Calculated properties

TlAlPAs (space group P-4m2, tetragonal) | hybrid DFT (HSE06) | calculated Eg 0.9 eV
Mg2Zn3O5 (space group Cm, monoclinic), on the lattice of Cd2Zn3O5 | GW (G0W0 from HSE06) | calculated Eg 3.5 eV; vs expt.: Zn0.6Mg0.4O (alloy, wurtzite, P63mc): optical gap = 4.35 eV (film, 298 K, direct-gap plot, excitonic edge, barrier layer, optical transmittance)
Ba5AsP7 (space group Cm, monoclinic) | hybrid DFT (HSE06) | calculated Eg 1.4 eV
PtCd3 (space group Pmmm, orthorhombic), on the lattice of PtAu3 | hybrid DFT (HSE06) | calculated Eg 0.0 eV
LiBa2CuAs2 (space group P-6m2), on the lattice of LiBa2CuSb2 | hybrid DFT (HSE06) | calculated Eg 0.7 eV
CuYO2 (space group C2/m, monoclinic) | hybrid DFT (HSE06) | calculated Eg 4.0 eV; vs expt.: CuYO2 (phase not stated): optical gap = 3.5 eV
SnGeSiO6 (space group P312), -4.5% biaxial strain in the (0001) plane, other dimensions held | DD-r²SCANH | calculated Eg 7.3 eV
SnAu2Sb (space group Pm) | r²SCAN+D3(BJ) | calculated Eg 0.0 eV
CoMn (space group Pm-3m, cubic) | DFT (LDA) | calculated Eg 0.0 eV
CsZnAs (space group Cmcm, orthorhombic) | DD-r²SCANH+SOC | calculated Eg 1.2 eV
MgH4O2BrCl (space group Cm, monoclinic) | SOGGA11-X | calculated Eg 7.2 eV
LaGa6Al (space group P4/mmm) | hybrid DFT (HSE06) | calculated Eg 0.0 eV
YGaN2 (space group P2/m, monoclinic) | hybrid DFT (HSE06) | calculated Eg 2.0 eV
LuAg2 (space group I4/mmm, tetragonal) | DFT (r2SCAN) | calculated Eg 0.0 eV
FeCoSi4 (space group I422, tetragonal) | DFT (PBEsol) | calculated Eg 0.0 eV
CsRbCd2P2 (space group P4mm, tetragonal), +1.6% biaxial strain in the (001) plane, other dimensions held | hybrid DFT (HSE06) | calculated Eg 1.1 eV
Ta2WMoN4 (space group P3m1) | hybrid DFT (HSE06) | calculated Eg 0.0 eV
V2In (space group I4/mmm, tetragonal) | OFR2 | calculated Eg 0.0 eV
A15 Fe (space group Pm-3n), -1.2% biaxial strain in the (001) plane | mTASK | calculated Eg 0.0 eV; vs expt.: unstrained Fe (Im-3m): band gap = 0 eV (a metal, no gap)
Ta2Ti3C2N3 (space group P-6m2, hexagonal) | hybrid DFT (HSE06) | calculated Eg 0.0 eV
Mg2Pt (space group I4/mcm, tetragonal) | N12-SX | calculated Eg 0.0 eV
TaNbC (space group Cm, monoclinic) | HISS | calculated Eg 0.0 eV
NiIn2 (space group Fm-3m, cubic), +1% biaxial strain in the (001) plane | WC | calculated Eg 0.0 eV
CaPb2SnTe4 (space group P2/m, monoclinic) | hybrid DFT (HSE06) | calculated Eg 0.9 eV
CsCl2 (space group C2/m, monoclinic) | hybrid DFT (HSE06) | calculated Eg 3.5 eV
ZrRuCo2C (space group P4/mmm, tetragonal) | PBEsol+DMFT | calculated Eg 0.0 eV
Ga2Al3P2Sb3 (space group R3m, rhombohedral), at 1.5 GPa | DD-RSH-CAM | calculated Eg 1.0 eV
Ba3CaS4 (space group P4/mmm), on the lattice of Ba3CaSe4 | DD-RSH-CAM | calculated Eg 4.0 eV
AgPtPd2 (space group P4/mmm, tetragonal) | hybrid DFT (HSE06) | calculated Eg 0.0 eV
KNa2Au3SbP (space group R3m, rhombohedral), +0.8% biaxial strain in the (0001) plane | DFT (PBEsol) (remark: doubtful: the gap is so narrow that the bands may be crossed or inverted) | calculated Eg 0.1 eV
BaPb3Ga4O10 (space group P1, triclinic) | evGW@r²SCAN | calculated Eg 4.1 eV
Ba2ErPO6 (space group Fm-3m, cubic) | OFR2 | calculated Eg 0.0 eV